crystal  symmetry  case  functional  remark  highest Γ-point phonon frequency [cm⁻¹]  experimental value
2H-GaSb  -  -1.5% uniaxial strain along [11-20]  LDA  without LO-TO splitting  233  unstrained GaSb (zinc blende, F-43m): highest zone-centre phonon = 225.6 cm⁻¹ (Raman scattering)
Li₇Mn₄RhO₁₂  C2  -  MACE-MPA-0 (machine-learned potential)  without LO-TO splitting  613  -
GeSi₅  P3m1  at 3 GPa  Tersoff (force field)  without LO-TO splitting  547  -
HfSiCSn  P3m1  -  MACE-MPA-0 (machine-learned potential)  without LO-TO splitting  713  -
BaGaGeH  P3m1  +1.5% biaxial strain in the (11-20) plane  PBE+D3  without LO-TO splitting  1079  -
HP3-SiS₂  -  -3% uniaxial strain along [100]  r2SCAN  without LO-TO splitting  548  unstrained SiS2 (bulk chain structure of edge-sharing tetrahedra, Ibam): highest zone-centre phonon = 630 cm⁻¹ (Raman)
AgInO  P4/mmm  at 2.5 GPa  PBEsol  without LO-TO splitting  345  -
Ge₃Si  P4̄m2  -0.75% uniaxial strain along [100]  PET-OMat-S (machine-learned potential)  without LO-TO splitting  385  -
Ba₃P  P6₃/mcm  at 2 GPa  LDA  without LO-TO splitting  270  -
In3Ga2Sb4As  Imm2  -  PET-OMat-S (machine-learned potential)  without LO-TO splitting  207  -
Tl₂InVF₆  Fm3̄m  -  PET-OMat-S (machine-learned potential)  without LO-TO splitting  490  -
C15 TaV₂  Fd3̄m  -1% uniaxial strain along [001]  r2SCAN  without LO-TO splitting  359  -
Lu2GaInO6  P-6m2  -  MACE-MPA-0+D3(BJ) (machine-learned potential)  without LO-TO splitting  678  -
PbOS  P4/nmm  -  LDA  without LO-TO splitting  536  -
SnSiO4  Cmmm  -1.5% biaxial strain in the (001) plane  PET-MAD-S 1.6 (machine-learned potential)  without LO-TO splitting  885  -
CdSnF₆  R3̄  +4.5% biaxial strain in the (0001) plane  PBE  without LO-TO splitting  575  -
cubic diamond (C)  -  +1% biaxial strain in the (001) plane  GFN1-xTB (tight binding)  without LO-TO splitting  1303  unstrained C (diamond, Fd-3m): highest zone-centre phonon = 1332 cm⁻¹ (single crystal, Raman)
AgCuAl₂S₄  I4̄  -  PBE  without LO-TO splitting  431  -
CdHgSe₂  P4̄m2  -  PBE  without LO-TO splitting  167  -
CdNaO₂  P4/mmm  -  SevenNet-0 (machine-learned potential)  without LO-TO splitting  348  -
MgZn₂S₂Te  Imm2  -  MACE-MPA-0 (machine-learned potential)  without LO-TO splitting  313  -
ScCdInO₄  R3m  -  SevenNet-0 (machine-learned potential)  without LO-TO splitting  533  -
InSbSe₃  R3m  -1.5% biaxial strain in the (0001) plane  r2SCAN+D3(BJ)  without LO-TO splitting  219  -
L12 Au₃Ni  -  at 8 GPa  PET-OMat-S (machine-learned potential)  without LO-TO splitting  184  -